CaIrO3-type magnesium metagermanate, -1% biaxial strain parallel to (001) / LAK / volume 9 Å3/atom; vs measured: unstrained MgGeO3 (C2/c): volume = 10.88 Å³/atom (293 K, diffraction)
ordered Mg0.5Zn0.5O in Cm, -0.8% biaxial strain parallel to (001) / rigid-ion Morse (force field) / volume 12 Å3/atom